formula & space group & system & functional & remark & net moment [μB per atom] & lab value \\
\hline
BaOsF6(11-20) surface & R-3m, no. 166 & 11.3 Å thick layer & HISS & - & 0.25 & - \\
Fe2Pd8Ag & C2/m, no. 12 & - & PBEsol+SOC & - & 0.78 & - \\
BaOsCoO6 & P312 & (11-20) surface, 10.2 Å film & GGA-PBEsol & - & 0.11 & - \\
VNbO4(001) surface & P2/c, no. 13 & 7.5 Å thick layer & GGA-PBEsol & - & 0.33 & - \\
CoNi2CuPt & C2, no. 5 & - & SOGGA & - & 0.63 & - \\
SrNiF4 & Cmc21, no. 36 & - & HISS & not the ground state & 0.33 & - \\
ordered Zr0.5Ti0.5NbI6 & C2/m, no. 12 & - & MS-B86bl & - & 0.05 & - \\
MgSnFeF6(100) surface & C2, no. 5 & 10.5 Å thick layer & r²SCAN & - & 0.44 & - \\
scheelite-type europium(II) molybdate(001) surface & - & 11.5 Å thick layer & GGA-PBEsol & - & 1.17 & - \\
NiCu5(10-10) surface & P-3m1, no. 164 & 8.7 Å thick layer & GGA-PBEsol & - & 0.00 & - \\
CoRuNi2Si2 & Pmn21 & - & PBEsol+SOC & - & 0.18 & - \\
FeCoNi & Pnma, no. 62 & - & HSE & - & 1.81 & Fe0.3333Co0.3333Ni0.3333 (alloy, Fm-3m): saturation moment per atom 1.7 μB (5 K, SQUID magnetometry) \\
TaCo6Al5 & Cmmm, no. 65 & - & HSE & - & 0.32 & - \\
MnRhTe & F-43m & (110) surface, 4.3 Å film & HSEsol & - & 1.36 & - \\
PtNi2 & C2/m & (010) surface, 7.3 Å film & HSE & doubtful: the run may have ended in a false, metastable or unconverged electronic or spin state & 0.78 & - \\
CaMn2NP & - & film, in (100) orientation,, thickness t ≈ 7 Å (ordered-cell indices), Fe substitution at the outermost Mn sites & HSE12s & - & 1.20 & - \\
YMn3Ga4O12 & Im-3 & - & GGA-PBEsol & not the ground state & 0.60 & - \\
HfTiMnRu & F-43m, no. 216 & - & WC & - & 0.07 & - \\
URu2Si2 & I4/mmm & (100) surface, 8.2 Å film & HSE & not the ground state & 0.55 & - \\
Pd2Ni & - & film, in (001) orientation,, approximately 12 Å thick, {110} in cubic notation, with rhodium replacing the outermost palladium & DFT-LDA & - & 0.64 & - \\
Co8MnAl3Ga4 & Pm-3m, no. 221 & - & HSEsol & - & 0.60 & - \\
MnIr2Al4(0001) surface & R-3m, no. 166 & 13.4 Å thick layer & MVS & - & 0.46 & - \\
NbCo6Al5(010) surface & Cmmm, no. 65 & 12.2 Å thick layer & r²SCAN & - & 0.23 & - \\
alpha-TiCl3 & R-3 & sheet, 2 layers & r2SCAN+D3(BJ) & - & 0.25 & - \\
U2PtC2 & I4/mmm & - & HSE & - & 0.70 & - \\
CoPd(11-20) surface & P-6m2, no. 187 & 4.0 Å thick layer & r²SCAN & - & 1.20 & - \\
Co2Pd2Ni(11-20) surface & R3m, no. 160 & 3.9 Å thick layer & HSE12s & doubtful: the run may have ended in a false, metastable or unconverged electronic or spin state & 1.18 & - \\
GdIn & R-3m & - & DFT-LDA & - & 3.55 & - \\
potassium manganese chloride(001) surface & P21/m, no. 11 & 8.0 Å thick layer & GGA-PBEsol & not the ground state & 1.00 & - \\
cobalt(II) oxide(10-10) surface & P63mc, no. 186 & 11.7 Å thick layer & r²SCAN & not the ground state & 1.43 & - \\
HfCrAl4(001) surface & Pmma, no. 51 & 19.7 Å thick layer & BEEF-vdW & - & 0.30 & - \\
CsReF6(11-20) surface & R-3, no. 148 & 8.0 Å thick layer & HSE & - & 0.25 & - \\